DFT results

## HfN2Nb (Imma, orthorhombic), pressure: 10 GPa
r2SCAN results
theoretical band gap E_g: 0.00 eV

## WTi3 (P2/m)
LDA results
theoretical band gap E_g: 0.00 eV

## MgZn4CdS6 (C2)
PBEsol results
theoretical band gap E_g: 1.99 eV

## Se (P3121, trigonal), (0001) in-plane biaxial strain of -1.6%
PW91 results
theoretical band gap E_g: 0.30 eV
experimental value: unstrained Se (hexagonal (grey, metallic), P3121): band gap = 1.79 eV (300 K)

## ClCsFH (Ima2, orthorhombic), (010) in-plane biaxial strain of -1.5%
HSE06@PBE results
theoretical band gap E_g: 6.68 eV

## Ge6Si5Sn (P3m1, trigonal), (0001) in-plane biaxial strain of -3%
GFN1-xTB (tight binding) results
theoretical band gap E_g: 0.00 eV

## WSSe (P-6m2)
GW (G₀W₀@PBE) results
remark: doubtful
theoretical band gap E_g: 1.16 eV
experimental value: WSSe (P3m1): optical gap = 1.89 eV (film, 1 layer, 4 K, reflectance contrast and photoluminescence)

## WMoO6 (Cmm2)
PBE results
remark: doubtful
theoretical band gap E_g: 1.16 eV

## N2TaV (P-6m2, hexagonal), P-6m2 ordering, 33% unlike pairs
optB88-vdW results
theoretical band gap E_g: 0.00 eV

## GaAl2P2As (Cm)
PBE results
theoretical band gap E_g: 1.58 eV

## PtS4W (P-6m2, hexagonal)
r2SCAN results
theoretical band gap E_g: 0.00 eV

## CrCuTe2 (P-4m2, tetragonal), uniaxial strain ∥ [100]: -1%
LDA results
theoretical band gap E_g: 0.00 eV

## w-AlN, uniaxial ε_[0001] = +1%, ε_⊥ = 0
HSE06@PBE results
theoretical band gap E_g: 5.49 eV
experimental value: unstrained AlN (P63mc): band gap = 6.28 eV

## zinc-blende GaN (F-43m, cubic), uniaxial strain ∥ [111]: +3%
GW (G₀W₀@PBE) results
theoretical band gap E_g: 2.29 eV
experimental value: unstrained GaN (zincblende, F-43m): band gap = 3.24 eV (300 K, direct)

## GeSi5 (Cm, monoclinic)
LDA results
theoretical band gap E_g: 0.30 eV

## SeSn (Fm-3m, cubic), at the lattice parameters of SnS
PBEsol results
remark: doubtful: the gap is so narrow that the bands may be crossed or inverted
theoretical band gap E_g: 0.07 eV
experimental value: unstrained SeSn (Pnma): band gap = 0.91 eV (300 K, optical absorption edge)